* NiAl (space group R-3m), +0.8% biaxial strain in the (0001) plane: PBE (remark: without LO-TO splitting) ω_max(Γ) 338 cm⁻¹
* ordered Al0.75In0.25P (space group Amm2), +0.75% uniaxial strain along [100]: AM05 atomic volume 22.0 Å^3/atom
* RuFe6 (space group C2/m), +3% uniaxial strain along [010]: PBEsol calculated energy band gap 0.00 eV
* Hf2ZrNbO8 (space group P-4m2), -1% biaxial strain in the (110) plane: PBEsol (remark: doubtful) average DOS within approximately ±0.4 eV of the Fermi level 0.258 states/eV per atom
* layered LiNbO2, -3.6% uniaxial strain along [0001]: PBEsol atomic volume 9.1 Å^3/atom; vs experiment: unstrained LiNbO2 (P63/mmc): volume 9.66 Å³/atom (diffraction)
* ordered MoSe0.5Te1.5 (space group P3m1): HSE06 calculated lowest direct bandgap 1.244 eV
* IrAgGa6 (space group P-6m2), at 6 GPa: PBEsol relative change in volume ΔV/V_0 -5.577 %
* GeTi3Se8 (space group P-4m2), at 1 GPa: PET-OMat-S (machine-learned potential) atomic volume 22.0 Å^3/atom
* Cu2ZnSnS3Se (space group P1), P1 order with 50% unlike pairs: PBE0 calculated energy band gap 1.93 eV
* ordered Ca0.5Sr0.5TiO3 (space group P4mm), +1.5% biaxial strain in the (001) plane: PBE lattice strain Δd/d_0 of the (001) planes -2.102 %
* IrAl3 (space group Pm-3m): PET-MAD-S 1.6 (machine-learned potential) incompressibility 146 GPa
* tetragonal Ru2Ge3: TASK calculated lowest direct bandgap 0.412 eV; vs experiment: band gap 0.34 eV (high-temperature, thermal gap)
* rock-salt HfN (space group Fm-3m): PBE elastic constant C44 112.5 GPa, isotropic Poisson ratio (VRH) 0.262, aggregate compressional wave velocity V_P 5.873 km/s, polycrystalline transverse sound velocity 3.337 km/s, Debye temperature Θ_D from the average sound velocity 489.1 K; vs experiment: C44 150 GPa (295 K, neutron scattering), Poisson's ratio 0.28 (sound velocity), Debye temperature 421 K (B1, calorimetric, computed per mole of metal atoms, not per mole of all atoms, low-temperature specific heat)
* CaZn2P2 (space group P-3m1), -1.5% biaxial strain in the (11-20) plane: PBE+D3 hole eff. mass (directional harmonic avg.) 0.231 m₀, strain energy 4.097 meV per atom, direction-averaged in-plane stress σ_ip (positive for tension) -2.428 GPa
* ordered LiTa0.5Nb0.5O3 (space group C2): AM05 average electron effective mass 1.50 m₀
* ZrSiO4 (space group F-43m): r2SCAN atomic volume 23.4 Å^3/atom; vs experiment: ZrSiO4 (I41/amd): volume 10.91 Å³/atom (diffraction)
* ordered Hf0.5Zr0.5SiO4 (space group I-4m2), +2.4% uniaxial strain along [100], other dimensions held: PBE (remark: without LO-TO splitting) ω_max(Γ) 957 cm⁻¹; vs experiment: unstrained Hf0.5Zr0.5SiO4 (alloy, I41/amd): highest zone-centre phonon 1014 cm⁻¹ (Raman spectroscopy)
* ZrTi2NiSi4 (space group Pm): PET-OMat-S (machine-learned potential) incompressibility 117 GPa
* Ti2AlSn (space group P63/mmc): rSCAN average DOS within approximately ±0.2 eV of the Fermi level 0.829 states/eV per atom
* BaMn2As2 (space group I4/mmm), +1% biaxial strain in the (001) plane: CHGNet 0.3.0 (machine-learned potential) strain energy 0.522 meV per atom, direction-averaged in-plane stress σ_ip (positive for tension) 0.349 GPa
* Pd2RuPtSi8 (space group Pmm2): r2SCAN calculated energy band gap 0.00 eV
* ordered Ge0.3125Si0.6875 (space group Pm), -1% biaxial strain in the (001) plane: Tersoff (force field) atomic volume 20.5 Å^3/atom
* W2Mo (space group P-3m1), -0.75% biaxial strain in the (0001) plane: EAM (force field) lowest zone-center optical phonon frequency (negative if imaginary) 145.1 cm⁻¹
* GeSiC2 (space group Pmm2): rev-vdW-DF2 crystallographic density D_x 3.517 g/cc, mean nearest-neighbour distance 1.806 Å